* CrF2 (P21/c): DFT (r2SCAN) ΔEf -2.7 eV/atom [experimental value: formation enthalpy -778 kJ/mol, or -2.688 eV/atom (298 K)]
* α′-NaO5V2: r2SCAN+U (remark: in its own antiferromagnetic order) magnetic moment 0.0 μB per atom
* hexagonal pentatitanium trisilicide: hybrid DFT (HSE06) ΔEf -0.8 eV/atom [experimental value: formation enthalpy -138.4 kcal/mol (298 K)]
* hcp cobalt (P63/mmc): BLYP second-order elastic constant C33 344 GPa, second-order elastic constant C44 79.2 GPa, second-order elastic constant C66 79.2 GPa [experimental value: C33 358.1 GPa (hcp), C44 75.5 GPa (hexagonal, single crystal, adiabatic), C66 71 GPa (hexagonal, single crystal)]
* zinc cobaltite (Fd-3m): RPBE (remark: the highest of several) νLO(Γ) 609 cm-1
* layered LiCoO2 (R-3m): r2SCAN+rVV10 (remark: the highest of several in any direction) νLO(Γ) 693 cm-1
* B2 ScRh (Pm-3m): r2SCAN+D4 lattice constant a 3.199 Å [experimental value: a = 3.206 Å (experimental lattice constant quoted from earlier work)]
* Ba3NiSb2O9 (P63mc): PBE+U m_spin(Ni) 1.69 μB
* C-type lanthanum oxide: B3LYP computed minimum vertical gap between the valence and conduction bands 5.44 eV [experimental value: La2O3 (C-form, Ia-3): optical gap 5.6 eV (film, onset of strong absorption, UV absorption edge)]
* beta-silicon carbide: AM05 (remark: without LO-TO splitting) highest phonon wavenumber at q = 0 (without LO–TO splitting) 788 cm-1 [experimental value: highest zone-centre phonon 797.5 cm⁻¹ (3C (zinc blende), 292 K, FTIR reflectance)]
* powellite (calcium molybdate): HSE06+D3 second-order elastic constant C33 134 GPa, second-order elastic constant C44 38.4 GPa, second-order elastic constant C66 48.4 GPa [experimental value: C33 125.86 GPa (single crystal), C44 36.74 GPa (tetragonal, single crystal, 298 K), C66 45.1 GPa (tetragonal, single crystal, 298 K)]
* AlO8Te2V (P21/c): DFT (PBEsol) computed minimum vertical gap between the valence and conduction bands 2.58 eV [experimental value: band gap 2.9 eV (UV-vis diffuse reflectance)]
* orthorhombic CsPbBr3 (Pnma): r2SCAN+D3 ΔEf -1.5 eV/atom
* BaS5Sn2 (Pccn): vdW-DF-cx lattice constant a 6.673 Å, b-axis length 10.643 Å, lattice constant c 11.189 Å [experimental value: a = 6.674, b = 10.607, c = 11.394 Å (293 K, diffraction, on the paper's own axes)]
* chalcopyrite lithium indium telluride (I-42d): vdW-DF-cx ΔEf -0.6 eV/atom
* B2 CdTm: r2SCANh TD 221 K
* CoF2 (P42/mnm): revPBE m_spin(Co) 2.55 μB [experimental value: ordered moment 2.57 μB (for Co, at a low temperature)]
* rock-salt PbTe (Fm-3m): r2SCAN+D3 lattice constant a 6.493 Å [experimental value: a = 6.462 Å (298 K)]
* AuTeI (P21/c), on the r2SCAN+rVV10 structure: LC-ωPBE computed VBM–CBM gap 5.2 eV [experimental value: optical gap 0.9 eV (approximate value, spectral reflectance)]
* B1 yttrium monosulfide: r2SCAN0 ΔEf -2.3 eV/atom
* TiS3 (P21/m): optB88-vdW lattice constant a 5.018 Å, b-axis length 3.415 Å, lattice constant c 8.860 Å, β angle 97.05 deg [experimental value: a = 4.973, b = 3.405, c = 8.815 Å (powder XRD at room temperature, on the paper's own axes)]
* zinc-blende copper(I) bromide: DFT (r2SCAN) high-frequency dielectric constant 5.10 [experimental value: electronic permittivity 4.06]
* danburite (B2CaO8Si2): HSE06+D3 (remark: of the electrons alone, at long wavelengths) refractive index n 1.62, optical anisotropy Δn 0.00556 [experimental value: refractive index 1.633 (danburite, at 589 nm), size of the birefringence 0.006 (danburite, single crystal, at 589 nm, approximate, yellow natural gem)]
* C14 Al2Hf (P63/mmc): vdW-DF3-opt2 ΔEf -0.4 eV/atom
* palladosilicide (palladium silicide): vdW-DF3-opt2 longitudinal elastic wave velocity 5.24 km/s, vT 2.36 km/s, TD 319 K [experimental value: Debye temperature 337 K (calorimetric, low-temperature specific heat)]
* Cu2O5S2Sc2Sr3 (I4/mmm): HSE06+D3 ΔEf -2.7 eV/atom
* B1 cesium hydride: PET-MAD, Reuss's bound at 300 K, on a structure that the potential relaxed and DFT didn't B0 8 GPa [experimental value: bulk modulus 7.6 GPa (X-ray diffraction)]
* AuGeY (P63mc): rVV10 lattice constant a 4.516 Å, lattice constant c 7.376 Å [experimental value: a = 4.41, c = 7.309 Å (diffraction)]
* GeK4P4S12 (C2/c): AM05 computed minimum vertical gap between the valence and conduction bands 2.33 eV
* BaEr2O5Zn (Pnma): RPBE high-frequency dielectric constant 4.47
* tetragonal LaOCl (P4/nmm): rVV10 computed minimum vertical gap between the valence and conduction bands 3.90 eV
* YNiAl (P-62m): BEEF-vdW lattice constant a 6.965 Å, lattice constant c 3.940 Å [experimental value: a = 7.045, c = 3.845 Å (hexagonal ZrNiAl type, 300 K, powder XRD)]